r2SCAN+U predicts that FeSbO4 (space group Pbcn) has a volume per atom of 11 Å³/atom. r2SCAN+rVV10 predicts that Ba$_5$SrTe$_2$O$_{12}$ (space group P-1, #2) has a volume per atom of 16 Å³/atom. HSE06 predicts that TiSiO4 (space group Cmmm) has a volume per atom of 9 Å³/atom. When MgS (Fm-3m) is measured, the volume is 17.61 Å³/atom (diffraction). r2SCAN predicts that MgS (space group F-43m, #216) has a volume per atom of 23 Å³/atom. r2SCAN+rVV10 predicts that NaCu$_3$S$_3$ (space group P6$_3$/mmc, #194) (spin polarization neglected) has a volume per atom of 17 Å³/atom. r2SCAN gives Cu$_2$GaAlSe$_4$ (space group I-42m, #121) a volume per atom of 22 Å³/atom. In the lab, Ac2O3 (P-3m1) shows a volume of 18.16 Å³/atom (diffraction). r2SCAN gives Ac2O3 (space group Cmcm) a volume per atom of 18 Å³/atom. r2SCAN predicts that Sc3Ga4O10 (space group R-3m) has a volume per atom of 12 Å³/atom.